Calculated properties

Crystal, Symmetry, observed, Functional, Elastic tensor component C44 [GPa], ν (Hill average), vL (polycrystal) [km/s], Transverse acoustic velocity vT in polycrystalline form [km/s], Elastic-constant Debye temperature TD [K]
In2S3Y, P-3m1, -, PET-OMat-S (machine-learned potential), 13.21, 0.319, 3.925, 2.024, 230.2
AuCaSbSr, F-43m, -, r2SCAN, 15.70, 0.283, 3.395, 1.869, 202.9
P2ScTa, P4/mmm, -, SevenNet-0 (machine-learned potential), 22.20, 0.372, 5.371, 2.421, 316.1
Nb3Mo2, I4/mmm, "Nb0.6Mo0.4 (alloy, Im-3m): Debye temperature 340 K (calorimetric, low-temperature specific heat)", PET-OMAD-S (machine-learned potential), 40.94, 0.367, 5.251, 2.404, 316.6
GaN2Y, P3m1, -, PET-OMat-S (machine-learned potential), 29.96, 0.371, 5.680, 2.573, 349.0
WMo8, I4/mmm, -, PET-MAD-S 1.6 (machine-learned potential), 101.4, 0.262, 5.356, 3.043, 401.0
IrPtW2, P4/mmm, -, PET-OMAD-S (machine-learned potential), 207.7, 0.267, 5.187, 2.925, 393.8
InScAu2Si2, P-6m2, -, PET-OMAD-S (machine-learned potential), 37.30, 0.295, 4.156, 2.241, 284.4
Zn3GaAlSe6, R3m, -, PBEsol, 18.37, 0.326, 4.108, 2.086, 247.2
AlCdInSe4, I-4, -, PET-OMat-S (machine-learned potential), 23.77, 0.265, 3.249, 1.839, 198.2
CHfN3Nb3, I4mm, -, MACE-MPA-0 (machine-learned potential), 56.71, 0.348, 6.626, 3.196, 476.6
Ni2CuIn, P4/mmm, -, PET-OMat-S (machine-learned potential), 87.66, 0.308, 4.932, 2.595, 364.7